With MACE-MPA-0 (machine-learned potential), we obtain for Pb2RuNbO6 [P4/mmm, #123] (remark: without LO-TO splitting) a highest Γ-point phonon frequency of 619 cm^-1.
Calculations on NiRh2 [I4/mmm, #139] with MACE-MPA-0 (machine-learned potential) (remark: without LO-TO splitting) yield a highest Γ-point phonon frequency of 226 cm^-1.
With PET-OMat-S (machine-learned potential), we obtain for Ba2SiVS6 [P-3m1, #164] (remark: without LO-TO splitting) a highest Γ-point phonon frequency of 403 cm^-1.
With LDA, we obtain for wurtzite aluminium antimonide [P6_3mc, #186] (remark: without LO-TO splitting) a highest Γ-point phonon frequency of 326 cm^-1. In the lab, AlSb (F-43m) shows a highest zone-centre phonon of 319 cm⁻¹ (infrared reststrahlen reflectivity).
With MACE-MPA-0 (machine-learned potential), we obtain for MoRe2O9 [P4/mmm, #123] (remark: without LO-TO splitting) a highest Γ-point phonon frequency of 716 cm^-1.
Calculations on NaTiAs [P4/nmm, #129] with PET-OMat-S (machine-learned potential) (remark: without LO-TO splitting) yield a highest Γ-point phonon frequency of 291 cm^-1.
Calculations on LaTaO2S2 [R-3m, #166] with SevenNet-l3i5 (machine-learned potential) (remark: without LO-TO splitting) yield a highest Γ-point phonon frequency of 626 cm^-1.
With optB88-vdW, we obtain for GaN [P-6m2] (remark: without LO-TO splitting) a highest Γ-point phonon frequency of 707 cm^-1. Measurements on GaN (F-43m) find a highest zone-centre phonon of 552 cm⁻¹.
With PBEsol, we obtain for Sn3Ge3Si2 [P3m1] (remark: without LO-TO splitting) a highest Γ-point phonon frequency of 434 cm^-1.
Calculations on CsI [Fm-3m] (-1.5% biaxial strain in the (001) plane) with PBE+D3(BJ)+SOC (remark: without LO-TO splitting) yield a highest Γ-point phonon frequency of 73 cm^-1. Measurements on unstrained CsI (Pm-3m) find a highest zone-centre phonon of 63.71 cm⁻¹ (measured phonon dispersion).
With PET-OMat-S (machine-learned potential), we obtain for TiMoAl6 [P4/mmm] (remark: without LO-TO splitting) a highest Γ-point phonon frequency of 368 cm^-1.
With PET-OMat-S (machine-learned potential), we obtain for ordered Rb0.5K0.5LaS2 [C2/m, #12] (remark: without LO-TO splitting) a highest Γ-point phonon frequency of 245 cm^-1.